DFT results

Ge5SiN8 (F-43m), -3% biaxial strain in the (001) plane by GGA-PBEsol → m_e* 0.36 m₀
TaMoSSe3 (P3m1), -1% biaxial strain in the (0001) plane by PBE+D3(BJ) → a 3.289 angstrom, lattice parameter c 12.52 angstrom, density 7.725 g/cc, mean distance to the closest neighbouring atom 2.511 angstrom, distance from tantalum to the closest atom in its first coordination shell 2.450 angstrom, largest Ta–ligand distance in the first coordination shell 2.582 angstrom
sodium tantalate (#148) by HSE06@PBE → theoretical minimum direct energy gap 6.562 eV; vs observed: NaTaO3 (perovskite, Pnma): band gap 4.0 eV (approximate)
In3Sb (#25), -3.6% biaxial strain parallel to (100) by GGA-PBEsol → average volume per atom 26.3 Å³ per atom
In2GaAl3P6 (Cm) by DFT-LDA → hole effective mass (harmonic mean over directions) 0.336 m₀
Sn3GeO8 (#65), +2% [010] uniaxial strain, lateral dimensions fixed by GGA-PBEsol → hole effective mass (harmonic mean over directions) 1.443 m₀, elastic strain energy 5.091 meV/atom, uniaxial stress (+ tensile, − compressive) 7.403 GPa
Cu2SeBr2 (Pmmm), at 2 GPa by PBEsol+D3(BJ) → density of states within about 0.2 eV of the Fermi energy 0.789 states/eV per atom
ScInSiGeO7 (#1), -1.2% biaxial strain parallel to (001) by GGA-PBE → m_e* 0.44 m₀
PtNi5 (Cmmm), +1% uniaxial strain along [001] by MACE-MPA-0 (machine-learned potential) → average volume per atom 11.8 Å³ per atom
Ba2AsVO6 (#123) by r²SCAN (remark: doubtful) → density of states within about 0.2 eV of the Fermi energy 0.182 states/eV per atom, spin polarization near the Fermi level 57.92 %
antimony trisulfide (#166), -0.5% biaxial strain parallel to (0001) by r²SCAN+D3(BJ) (remark: doubtful: it includes the strain energy of another functional's geometry) → elastic strain energy 0.367 meV/atom
defect chalcopyrite zinc aluminum selenide, uniaxial strain ∥ [001]: -1% by PET-OMat-S (machine-learned potential) → frequency of the lowest Γ-point optical mode (negative values denote imaginary frequencies) 79.72 cm-1
MgNiCr4O8 (#216), +1.2% biaxial strain parallel to (111) by GGA-PBE → magnetic moment per atom 0.84 μB/atom
MnCoNi6 (#123) by MEAM (force field) → bulk modulus B 186 GPa
Rb2NaSbI6 (#123) by GGA-PBEsol → E_form -1.12 eV atom⁻¹
Hf2ZrTiO8 (#3) by GGA-PBEsol → theoretical minimum direct energy gap 3.012 eV
gallium(II) sulfide, 2D slab, ΔL/L_0 = +6% along the in-plane direction orthogonal to a shortest lattice vector, other dimensions clamped by PET-OMAD-S (machine-learned potential) → frequency of the lowest Γ-point optical mode (negative values denote imaginary frequencies) 65.86 cm-1
GeSiO4 (#150) by PBE0@PBE → theoretical minimum direct energy gap 6.612 eV
LiIn (#221) by r²SCAN → density of states within about 0.2 eV of the Fermi energy 0.276 states/eV per atom, average v_F 12.96 10⁵ m/s, relative energy E_rel (reference: Fd-3m structure) 17.48 meV/atom
cesium hexafluorohafnate (#164) by DFT-LDA → density 5.882 g/cc, mean distance to the closest neighbouring atom 2.199 angstrom, a 6.178 angstrom, lattice parameter c 4.769 angstrom, ⟨d⟩ from the Hf site to its 6 NNs 1.982 angstrom; vs observed: a = 6.39, c = 5 Å (diffraction)
Ni2GeO4 (Fd-3m), spins ferromagnetic by GGA-PBEsol → magnetic moment per atom 0.57 μB/atom
TaWGe2Si2 (#38) by PET-OMat-S (machine-learned potential) → frequency of the lowest Γ-point optical mode (negative values denote imaginary frequencies) 119.0 cm-1
cubic cesium lead bromide (#221), uniaxial strain ∥ [110]: +1.5% by GGA-PBEsol → hole effective mass (harmonic mean over directions) 0.136 m₀, elastic strain energy 0.358 meV/atom, uniaxial stress (+ tensile, − compressive) 0.215 GPa; vs observed: unstrained CsPbBr3 (Pnma): hole mass 0.26 m_e (angle-resolved photoelectron spectroscopy)
Na3OCl (#221) by PET-OMAD-S (machine-learned potential) → average volume per atom 18.1 Å³ per atom; vs observed: volume 18.18 Å³/atom (diffraction)